Simulation summary

Al5 Ni3 (C2/m, No. 12), gallium substitutional on aluminum (next to 7 Al and 5 Ni), 1 in 20 | PET-OMat-S (machine-learned potential) | substitution energy: 0.3 eV
Ga2 Y1 (P6/mmm, No. 191), (11-20)-oriented surface, 6.3 Å film | optB88-vdW | density of states within about 0.2 eV of the Fermi level: 0.828 states/eV per atom
PdTe2 (Pa-3) | DFT-r2SCAN | volume: 25 Å³/atom [measured: PdTe2 (P-3m1): volume 23.90 Å³/atom (113 K, diffraction)]
Fe1 Mn1 (P4/mmm, No. 123), (101)-oriented surface, 4.0 Å film | DFT (LDA) (remark: doubtful) | work function: 5.1 eV
Cd2 Se1 Te1 (P-4m2, No. 115) | DFT-PBE | lattice constant a: 4.539 Å | lattice constant c: 6.397 Å
Mo1 O6 W1 (P4mm, No. 99), neutral tungsten-on-molybdenum antisite, 32-atom cell | HSE06@PBE | computed widest gap near the Fermi level: 1.895 eV | computed gap between filled and empty levels: 1.895 eV
NaTl-type LiZn (Fd-3m, No. 227) | DFT (LDA) (remark: doubtful: it includes the strain energy of another functional's geometry) | formation energy: -0.2 eV/atom
Cu1 Ni1 Ti1 (I4mm, No. 107), palladium substitutional on nickel, 1 in 9 | DFT (LDA) | lattice constant a: 3.077 Å | lattice constant c: 7.758 Å | mean distance from the doped site to its 10 nearest neighbours: 2.577 Å | change in volume per atom: 1.455 %
chalcopyrite MgSiP2 (I-42d), (110) surface, 8.1 Å film | DFT-PBEsol | ionization potential: 5.4 eV
K1 Na1 O6 Ta2 (R3, No. 146) | BLYP | energy of mixing from NaTaO3 and KTaO3 in the R-3 structure: 14.67 meV/atom
Ge4 Sc1 Ta1 (F222, No. 22), (110)-oriented surface, 4.5 Å film | DFT-PBE | work function: 4.1 eV
H2 K1 Na1 (P4/mmm, No. 123), (110)-oriented surface, 10.3 Å film | rSCAN | electron affinity: 0.7 eV
Mo1 Re1 S4 (C2/m, No. 12), free-standing 2D crystal, 1 layer | optB88-vdW | work function: 4.7 eV
Al4 Cu1 Ni3 (R-3m, No. 166) | MACE-MPA-0 (machine-learned potential) | shear modulus (Hill average): 59.81 GPa | Young's modulus (Hill average): 159.6 GPa | elastic constant C11: 276.1 GPa | elastic constant C12: 117.7 GPa | elastic constant C13: 88.70 GPa | elastic constant C33: 304.6 GPa
Ga2AlAs3 (Imm2), (010) surface, 6.1 Å film | DFT (LDA) | electron affinity: 5.1 eV
Ba3 F4 I4 Sr1, free-standing 2D crystal | DFT-PBEsol (remark: doubtful: the cell and its end members may not have kept one structure) | energy of mixing from SrFI and BaFI as such sheets: 6.924 meV/atom
Cu3 In1 O2 (R-3m, No. 166) | DFT-PBEsol | bulk modulus: 58 GPa
FeSi (iron monosilicide) (P63/mmc, No. 194), (10-10)-oriented surface, 4.8 Å film | DFT-PBE | mean distance to the nearest neighbour: 2.309 Å | distance between the film's outermost nuclei: 3.712 Å | shortest distance between two atoms: 2.300 Å
β-HgS (F-43m) | Stillinger-Weber (force field) | volume: 25 Å³/atom [measured: volume 25.05 Å³/atom (diffraction)]
Ba2Pd4BiAs3 (I4mm) | rVV10 | density of states within about 0.4 eV of the Fermi level: 0.584 states/eV per atom
Ag2 Cs1 K1 O2 (Immm, No. 71) | MACE-MPA-0 (machine-learned potential) | bulk modulus: 24 GPa
gamma-TiCu (P4/nmm) | PET-MAD-S 1.6 (machine-learned potential) | volume: 14 Å³/atom [measured: volume 14.22 Å³/atom (diffraction)]
Al2 Ti1 (Cmmm, No. 65), (100)-oriented surface, 11.8 Å film | PET-OMat-S (machine-learned potential) | surface energy: 1.7 J/m2
Be16 Sb1 Te15 (I-43m, No. 217) | SCAN | computed widest gap near the Fermi level: 2.043 eV | computed gap between filled and empty levels: 0.000 eV